Calculated properties

Sn2Ni (#225) was studied in OFR2, where its average volume per atom equals 20 A^3/atom.

Ni5Pt (#187) (-0.75% biaxial strain in the (0001) plane) was studied in DFT-PBEsol (remark: without LO-TO splitting), where its ω_max(Γ) equals 296 cm⁻¹.

PdWHf2 (#123) (+3% uniaxial strain along [110]) was studied in rev-vdW-DF2, where its density of states within about 0.2 eV of the Fermi energy equals 0.708 states/eV per atom, its mean Fermi speed equals 4.229 10⁵ m/s, its strain energy equals 9.437 meV per atom and its uniaxial normal stress (compression negative) equals 5.263 GPa.

Within HSE12s+SOC, SnPb4S3Se2 (#44) (-3% biaxial strain in the (100) plane) is found to have a computed band gap Eg of 0.0 eV.

nickel oxide (#166) was studied in DD-PBE0, where its computed band gap Eg equals 1.6 eV. Experiment gives NiO (R-3m) a band gap of 4.0 eV (powder, O K-edge x-ray emission and absorption).

Within BEEF-vdW, nickel carbodiimide (#187) is found to have an average volume per atom of 10 A^3/atom. When NiCN2 (P63/mmc) is measured, the volume is 9.98 Å³/atom (293 K, diffraction).

zinc metasilicate (#161) was studied in rigid-ion Morse (force field), where its compression modulus equals 190 GPa. In the lab, ZnSiO3 (high-pressure P21/c clinopyroxene) shows a bulk modulus of 68 GPa (high-pressure phase, K0 referred to zero pressure).

Y2BC3 (#44) was studied in DFT-r2SCAN, where its density of states within about 0.4 eV of the Fermi energy equals 0.242 states/eV per atom and its ω_max(Γ) of the simulation cell equals 862.0 cm⁻¹.

Within DFT-r2SCAN, TaLaBa2Se6 (#148) is found to have an average volume per atom of 31 A^3/atom.

Within SCAN+rVV10, ordered Hg0.4Zn0.6S0.2Se0.8 (#160) (remark: doubtful: it includes the strain energy of another functional's geometry) is found to have a formation enthalpy of -0.5 eV/atom.

HP-Bi2O3 (P31c) (+0.8% biaxial strain in the (0001) plane) was studied in r2SCAN0+SOC, where its computed direct gap Eg,dir equals 3.715 eV, its strain energy equals 0.695 meV per atom and its average in-plane stress (tensile positive) equals 0.872 GPa. In the lab, unstrained Bi2O3 (β, tetragonal, P-421c) shows a band gap of 2.58 eV.

Pd3MoTi2Ge3 (#38) was studied in DFT-HSE06, where its average volume per atom equals 15 A^3/atom.

Within DFT-PBEsol, Sr2N2F (#15) is found to have a lowest zone-center optical phonon frequency (negative if imaginary) of 102.9 cm⁻¹.

ordered Ge1.5Si1.5C (#25) (at 1.5 GPa) was studied in DFT-r2SCAN (remark: without LO-TO splitting), where its ω_max(Γ) equals 642 cm⁻¹.

Ga3Al2P3Se3 (#6) was studied in HSEsol, where its polycrystalline P-wave velocity equals 5.172 km s⁻¹, its transverse wave speed cT in a polycrystalline solid equals 2.958 km s⁻¹ and its Debye temperature from elastic constants equals 349.7 K.

Within DFT-r2SCAN, Pd3Mg2Sb (#164) is found to have a lowest zone-center optical phonon frequency (negative if imaginary) of 69.36 cm⁻¹.